When Sr6N2PSb (P4/mmm) (on the lattice of Ca6N2PSb) is calculated with DFT (PBEsol), the nearest-neighbor distance averaged over all atoms is 2.560 angstrom and the average Sr-site bond length (2 nearest neighbors) is 2.371 angstrom.

When HfNbB4 (P6/mmm) is calculated with PET-OMAD-S (machine-learned potential), the V/N is 9.4 Å³ per atom.

We ran DFT (r2SCAN) on ordered Si1.5Ge0.5C (Imm2, No. 44) (under biaxial strain of -3% in the (001) plane) and found that its lattice parameter a is 3.142 angstrom, its lattice parameter b is 9.813 angstrom, its lattice constant c is 4.913 angstrom, its D_calc is 3.967 g cm⁻³, its nearest-neighbor distance averaged over all atoms is 1.966 angstrom and its shortest Si–neighbor distance in the first coordination shell is 1.894 angstrom.

We ran PET-OMat-S (machine-learned potential) on TiZr2NbSi4 (Pmm2) (remark: without LO-TO splitting) and found that its ω_max(Γ) is 369 cm-1.

When ordered Ge0.5Si0.5O2 (Cmmm, No. 65) (under biaxial strain of +1.6% in the (001) plane) is calculated with SevenNet-l3i5 (machine-learned potential) (remark: without LO-TO splitting), the ω_max(Γ) is 822 cm-1.

When TiTaNbAl9 (Fmm2) is calculated with WC (remark: doubtful: it includes the strain energy of another functional's geometry), the formation energy is -0.39 eV atom⁻¹.

We ran rigid-ion Morse (force field) on MgNi2O3 (P-3m1, No. 164) ((0001) biaxial strain, ε_∥ = -3%, ε_⊥ = 0) and found that its minimum optical phonon frequency ω_min at the Γ point (imaginary modes negative) is 170.7 cm-1.

We ran PET-OMAD-S (machine-learned potential) on Pb3SnS2Se2 (Pmmm) (-3% uniaxial strain along [100]) and found that its V/N is 26.4 Å³ per atom.

When Hg3S2Se (P31m, No. 157) is calculated with PET-OMat-S (machine-learned potential) (remark: without LO-TO splitting), the ω_max(Γ) is 248 cm-1.

We ran DFT (LDA) on cubic perovskite RbPbI3 and found that its ν (Hill average) is 0.328, its polycrystalline longitudinal elastic wave velocity v_l is 2.585 km s⁻¹, its shear sound speed (polycrystalline) is 1.309 km s⁻¹ and its θ_D^el is 120.9 K.

We ran HSE06@PBE on Ga6P5As (P-4m2) (-1% uniaxial strain along [100]) and found that its calculated min. direct gap is 2.110 eV.

We ran SCAN on Sn3N4 (I-43d, No. 220) and found that its average electron effective mass is 0.09 m0.

We ran revTPSS on ZrNb2CN2 (I4/mmm, No. 139) and found that its DOS within ~0.2 eV of E_F is 0.396 states/eV per atom.

When GaAlAsSb (P3m1, No. 156) is calculated with DFT (LDA), the V/N is 25.1 Å³ per atom.

We ran DFT (r2SCAN) on Ba2PbSnO6 (P4/mmm) (-1% biaxial strain in the (001) plane) and found that its ΔE vs. the undeformed cell is 3.141 meV per atom and its average of the two in-plane principal stresses (tension taken as positive) is -3.091 GPa.

When hexagonal diamond (C) is calculated with rSCAN, the calculated band gap is 3.59 eV. In experiments on C (diamond, Fd-3m), the band gap is 5.5 eV.